{"formula": "YHg", "sg": "Pm-3m, no. 221", "experiment": "volume 24.92 Å³/atom (diffraction)", "xc": "PET-OMAD-S (machine-learned potential)", "V/N [Å³/atom]": 25}
{"formula": "RhCo3", "sg": "Cmmm, no. 65", "case": "(010)-plane biaxial strain: -0.8%", "xc": "revPBE", "magnetization M [μB per atom]": 1.5}
{"formula": "SiGe9", "sg": "Imm2, no. 44", "case": "(100)-plane biaxial strain: -1.5%", "xc": "GGA-PBEsol", "V/N [Å³/atom]": 22}
{"formula": "NaLiBa2As2", "sg": "P-62m, no. 189", "case": "(10-10)-plane biaxial strain: -3%", "xc": "HSE06@PBE", "computed lowest direct bandgap [eV]": 1.286}
{"formula": "h-BN", "sg": "P63/mmc", "case": "+3% uniaxial strain along [11-20]", "experiment": "unstrained BN (hexagonal, P63/mmc): band gap 6.4 eV (approximate)", "xc": "rev-vdW-DF2", "computed bandgap [eV]": 3.4}
{"formula": "Hf5NbN6", "sg": "P-3m1, no. 164", "case": "(0001)-plane biaxial strain: -1%", "xc": "DFT-LDA", "density of electronic states g(E) within roughly 0.4 eV on either side of the Fermi level [states/eV per atom]": 0.301, "energy relative to the unstrained structure [meV atom⁻¹]": 3.423, "direction-averaged in-plane stress σip (positive for tension) [GPa]": -5.108}
{"formula": "NbS2 (niobium disulphide)", "case": "atomically thin sheet", "xc": "GGA-PBEsol", "density of electronic states g(E) within roughly 0.2 eV on either side of the Fermi level [states/eV per atom]": 0.607, "average in-plane Young's modulus Y2D [N/m]": 89.92}
{"formula": "FeB-type titanium monosilicide", "sg": "Pnma, no. 62", "case": "[001] axis strained uniaxially by -0.75%", "xc": "GGA-PBE", "maximum distance from Si to its first-shell neighbors [Å]": 2.762, "mean lateral strain ε_lat [%]": 0.168}
{"formula": "CuPt-ordered InGaSb2", "sg": "R3m", "xc": "PET-OMat-S (machine-learned potential)", "remark": "without LO-TO splitting", "highest Γ-point phonon frequency [1/cm]": 193}
{"formula": "MgAu2SiO4", "sg": "P-3m1, no. 164", "xc": "GGA-PBE", "remark": "doubtful", "c lattice constant [Å]": 15.54}
{"formula": "AlN (aluminum nitride)", "case": "[0001] axis strained uniaxially by +1%", "xc": "GGA-PBE", "harmonic average of the effective mass of holes over crystal directions [mₑ]": 0.666}
{"formula": "Ca6SnO8", "sg": "Fm-3m, no. 225", "xc": "SevenNet-0 (machine-learned potential)", "aggregate compressional wave velocity VP [km/s]": 6.942, "transverse sound velocity vt of the polycrystalline aggregate [km/s]": 4.024, "elastic Debye temperature θD [K]": 541.6}